Simulation summary

Calculations on the (20-1) surface of Cr3S4-type FeTi2S4 (space group C2/m) (ending in S over Ti) with r2SCAN yield a work function φ of 5.49 eV.

With r2SCAN+rVV10 with HSE06 band edges, we obtain for a Fe$_\text{Ga}$ center in GaAl$_2$Sb$_3$ (space group Cc) a zero-phonon energy for electron capture at a centre of charge 0 of 1.02 eV, a lattice reorganization energy λ (e⁻ capture, initial q = 0) of 0.07 eV, an emission maximum assuming radiative electron capture by a center of charge 0 of 0.95 eV and a luminescence band width at room temperature for capture of an electron by the defect with charge 0 of 0.14 eV.

Calculations on yttrium aluminium monoclinic (YAM) with r2SCAN yield a volume of 13.6 Å3/atom. In experiments on Y4Al2O9 (P21/c), the volume is 13.60 Å³/atom (293 K, diffraction).

With HSE06, we obtain for Ga on Ge's site in Ge4Se3S (space group P-1) (site 2i at 0.24 0.87 0.38) (remark: further charges may be stable) a transition level (-1/+1) above E$_v$ of 0.48 eV and a transition level (-1/+1) below E$_c$ of 0.98 eV.

With HSE06, we obtain for the (10$\bar{1}$) surface plane of Ca$_5$CoO$_6$ (space group C2/m) (top layer Ca$_5$CoO$_6$, then Ca$_5$CoO$_6$, from the bulk band edges) an ionization potential (IP) of 4.60 eV.

With r2SCAN+rVV10 with HSE06 band edges, we obtain for Br vacancy in InBr3 (space group R-3) a zero-phonon energy for hole capture at a centre of charge -1 of 2.63 eV, a d$_{FC}$ (hole capture, initial charge state -1) of 0.99 eV, a ⟨ħω⟩ (h⁺ capture, initial q = -1) of 15 meV, a Huang–Rhys factor (lower bound) for hole capture in the -1 charge state of 64.7, a ΔE$_b$ (classical, nonradiative hole capture, q = -1) of 0.69 eV and a photoluminescence peak energy for radiative recombination of a valence-band hole with the defect in charge state -1 of 1.64 eV.

Calculations on a self-trapped hole in Li4CaB10O16(OH)4 (space group Pnc2) with r2SCAN yield an energy gain of the trapped state over the delocalized state of 1.27 eV, an E$_t$ − E$_v$ of 2.90 eV, a lattice distortion energy of 1.63 eV and an activation energy for hopping of 0.62 eV.

Calculations on a Li$_\text{Mg}$ center in clinoenstatite (magnesium metasilicate) (space group P2$_1$/c) (site multiplicity 4, Wyckoff letter e, coordinates 0.24 0.01 0.46) with DD-RSH-CAM (remark: further charges may be stable) yield a luminescence band width at room temperature for capture of an electron by the defect with charge 0 of 0.93 eV.

Calculations on the (F$_\text{i}$–La$_\text{Hf}$) defect complex in baddeleyite-type hafnium oxide with r2SCAN (remark: the host may rearrange around La_Hf–F_i(0)) yield a transition level (-2/0) above E$_v$ of 1.11 eV.

With r2SCAN+rVV10 with HSE06 band edges, we obtain for a H$_\text{i}$ center in Zn$_3$BeTe$_4$ (space group P$\bar{4}$3m) (growth conditions giving the lowest defect formation energy) a formation energy (charge +1, Fermi level at VBM) of 1.34 eV and a formation energy (charge -1, Fermi level at VBM) of 3.00 eV.

Calculations on the (11$\bar{2}$0) surface plane of ordered In$_{1.5}$Ga$_{0.5}$O$_3$ (space group R$\bar{3}$) (top layer In, then O, from the bulk band edges) with r2SCAN yield an ionization potential (IP) of 6.25 eV.

Calculations on a V$_\text{O}$ center in ZnGaON (space group Pca2$_1$) with HSE06 (remark: further charges may be stable) yield a transition level (0/+2) above E$_v$ of 1.32 eV and a transition level (0/+2) below E$_c$ of 1.36 eV.